Computed values

compound, symmetry, case, functional, remark, result, experiment
ErWB₄(041), "Pbam, No. 55", -, DFT (r2SCAN), -, electron work function 4.2 eV, -
V₇SbO₂₀(001), "P1, No. 1", -, r²SCAN+rVV10, may be polar, surface energy σ 1.0 J m-2, -
Al₂SnO₅, "Cm, No. 8", "temperature: 300, grain: 20", DFT-PBEsol, -, "c-axis lattice thermal conductivity at 300 K (BTE, PBEsol) 15.76 W/(m·K)", -
LiBe₂GaSe₄, "I4̄2m, No. 121", -, r²SCAN+rVV10, -, average volume per atom 20 Å³ per atom, -
Sc₂O₂Se, "P3̄m1, No. 164", -, r²SCAN+rVV10, -, mass density 4.70 g cm⁻³; decomposition energy ΔE_d (compound minus competing phases) 11 meV per atom; cohesive energy (E_coh) 6.64 eV atom⁻¹, -
Th₂CdP₂O₂, "P4̄m2, No. 115", -, DFT (r2SCAN), -, compression modulus 106 GPa, -
TaWO3F3, R3m, -, DFT (r2SCAN), -, magnetic moment per atom 0.0 μB per atom, -
CaTi(BO₃)₂, "R3̄, No. 148", temperature: 300, DFT (r2SCAN), -, "LTC in the direction of easiest heat flow at 300 K from the phonon Boltzmann equation at the r2SCAN level 10.16 W/(m·K); isotope-pure κ_ph at T = 300 K, averaged over directions (BTE, r2SCAN) 9.02 W/(m·K); four-phonon scattering rate of heat-carrying phonons normalized to their total rate at 300 K (Boltzmann equation, r2SCAN functional) 4.7 %; phonon mean-free-path at a normalised accumulated thermal conductivity of 0.5 at 300 K (Peierls–Boltzmann equation, r²SCAN) 22.7 nm; r2SCAN-BTE κ_l ∥ a at 300 K 10.16 W/(m·K); lattice contribution to the thermal conductivity along b at 300 K (Boltzmann transport, r2SCAN meta-GGA) 10.16 W/(m·K)", -
Cs₂RbCa₂Mo₂O₈(AsO₄), "C2/c, No. 15", -, DFT (r2SCAN), -, formation energy from the elements -2.4 eV atom⁻¹, -
TiTaC₂, "I4₁/amd, No. 141", -, DFT (r2SCAN), -, electrical resistivity of a square nanowire 8 nm wide at 300 K (r2SCAN) 20.5 μΩ·cm, -
RuRhAl2, Fm-3m, -, DFT-PBEsol, -, average volume per atom 13 Å³ per atom, -
Ni6O7, P-1, -, r²SCAN+U, -, calculated electronic band gap 0.4 eV, -
MnIr₂Al₃, "P3̄m1, No. 164", gap: HSE06, "r²SCAN, with independent particles", -, thickness for OD 3 at 193 nm 68 nm; Re(ñ) of the film at 193 nm 2.10; imaginary part of the film's refractive index at 193 nm 1.54, -
1T-Li₂NiO₂, -, -, DFT (r2SCAN), -, compression modulus 130 GPa, -
RbNi2F6, Fd-3m, -, DFT (r2SCAN), -, reflectance contrast between polarisations at 555 nm 0 points, -
ordered ZnTe₀.₁₂₅Se₀.₈₇₅, "F4̄3m, No. 216", -, "a photodiode's simulation (drift-diffusion, with HSE06's gap and AMSET on r²SCAN's bands)", "for evenly absorbed light, since the calculation absorbs none", bandwidth (BW) as a photodiode 2.70 GHz; saturation current density J_sat 420.6 A/cm², -
calcite-type indium borate, -, -, DFT (r2SCAN), -, average volume per atom 10 Å³ per atom, "volume 10.36 Å³/atom (296 K, diffraction)"
PbMnGeO₅, "Pbam, No. 55", -, r²SCAN+U, -, average volume per atom 12 Å³ per atom, -
zircon-type gadolinium vanadate, -, -, DFT (r2SCAN), without scattering by spins, "r2SCAN-BTE κ_l ∥ a at 300 K 7.51 W/(m·K); lattice contribution to the thermal conductivity along b at 300 K (Boltzmann transport, r2SCAN meta-GGA) 7.51 W/(m·K); lattice thermal conductivity along the c axis at 300 K (BTE, r2SCAN) 9.30 W/(m·K); isotope-pure κ_ph at T = 300 K, averaged over directions (BTE, r2SCAN) 8.14 W/(m·K); LTC in the direction of easiest heat flow at 300 K from the phonon Boltzmann equation at the r2SCAN level 9.30 W/(m·K)", "thermal conductivity 8.5 W/(m K) (in the basal plane, 295 K, quasi-one-dimensional flash method), thermal conductivity 9.5 W/(m K) (single crystal, along c, undoped, approximate literature average)"
Rb₈HfS₄, "F4̄3m, No. 216", -, r²SCAN+rVV10, -, G 2 GPa; E-modulus 5 GPa, -
LiCo₂B₂, "I4/mmm, No. 139", -, DFT (r2SCAN), -, maximum phonon frequency ω_max at the Gamma point (no NAC) 604 cm-1; frequency of the lowest-lying optical mode 264 cm-1; phonon ω_rms 404 cm-1, -
Cs₆GaO₃, "Immm, No. 71", "wavelength: 555, thickness: 200", "r²SCAN, from the optical spectrum", -, intraband plasma frequency 1.54 eV, -
Si₂BAsO₈, "P4̄, No. 81", -, DFT (r2SCAN), -, total (electronic + ionic) dielectric constant 5, -
LiNi₃O₄, "Pm3̄m, No. 221", "double counting: following, bands: r2scan, kelvin: 600", "r²SCAN+DMFT at 600 K, paramagnetic, with an assumed rate for phonons", -, paramagnetic ρ_DMFT(600 K) 303 μΩ·cm, -